Simulation summary

Compound	Space group	Case	expt.	Functional	Remark	Magnetic moment [μB per atom]
Ti4CoCu8Al3	P4/mmm	at 8 GPa	-	r2SCAN+rVV10	-	0.31
cerium ruthenium bismuth oxide CeRuBiO	P4/nmm	-	-	r2SCAN	doubtful: the cell isn't fully relaxed	0.25
strontium vanadium fluoride SrVF6	R-3m	-	-	GAM	-	0.12
intermetallic HfFe4Al8	I4/mmm	at 5 GPa	-	PBEsol	-	0.34
intermetallic Ni5Mn3	I4/mmm	-	-	PBEsol	-	1.64
cubic Laves phase EuRh2	-	(001) plane strained biaxially by -2.4%	-	r2SCAN	-	2.08
intermetallic Sc3VIr4	R-3m	-	-	LDA	-	0.20
potassium nickel oxide K3NiO2	P42/mnm	-3% (110) biaxial strain, out-of-plane dimension fixed	-	HSE06	-	0.17
chromium titanium niobium nitride Cr2TiNbN4	P2/m	parallel magnetic moments	-	WC	-	0.45
intermetallic RuCo4Cu4	I4/mmm	-	-	r2SCAN+rVV10	-	1.03
NiFe6Ge6	Immm	-	-	PBEsol	-	0.68
intermetallic CoAu2NiIn	P3m1	using the CoAu2AgIn cell parameters	-	PBEsol	-	0.31
BaMn2PAs	I4mm	-	-	LDA	-	0.55
europium iodide EuI2	Pnma	-	-	PBEsol+U	-	2.33
cubic perovskite LaFeO3	-	-	LaFeO3 (orthorhombic perovskite, Pnma): saturation moment per atom 0.0088 μB (single crystal, in a saturating field, weak ferromagnetic moment of canted antiferromagnet)	SCAN	-	0.85
TaMnSe5	P21/m	spins ferromagnetic	-	LDA	-	0.51
gadolinium platinum silicide Gd2Pt5Si2	P4/mmm	-	-	HSE06	-	1.58
beta-H2NiO2	-	-	-	HSE06	-	0.40
potassium ruthenium chloride K2RuCl6	P-3m1	-	-	r2SCAN	-	0.22
MnRhAsO	Pmmn	moments aligned ↑↑↓↓	-	WC	-	0.00
manganese ruthenium germanide MnRu3Ge4	R3	-	-	PBEsol	-	0.32
yttrium iron carbide Y2FeC2	C2/m	+3% (001) biaxial strain, out-of-plane dimension fixed	-	r2SCAN	doubtful: the cells may be in different spin or electronic states, so their differences needn't come from the stated change	0.31
Co3NiCu2	P4mm	+1% biaxial strain in the (001) plane, other dimensions held	-	r2SCAN	-	1.04
UBiTe	P4/nmm	-	saturation moment per atom 0.7333 μB (single crystal, along c, 2 K, VSM magnetisation against field)	rVV10	-	0.92
intermetallic Co2Rh3Al3	P4/mmm	-	-	HSE06	-	0.53
intermetallic RhCo5Ni4	P3m1	-	-	MS-PBEl	-	1.24
intermetallic Fe4CoPd2Ni	I4/mmm	-	-	LDA	-	1.63
RaMnTeO6	P312	-	-	DD-r2SCANH	-	0.33
TiCoGe	P-62m	at 2.5 GPa	-	PBEsol	-	0.04
intermetallic Ti2Co3Al	P4/mmm	-2.25% (001) biaxial strain, out-of-plane dimension fixed	-	TM	-	0.34
CuAl2O4 spinel	-	at 9 GPa	-	PBEsol	-	0.14
BaLaMnRuO6	I-4	-	-	HSE06	-	0.60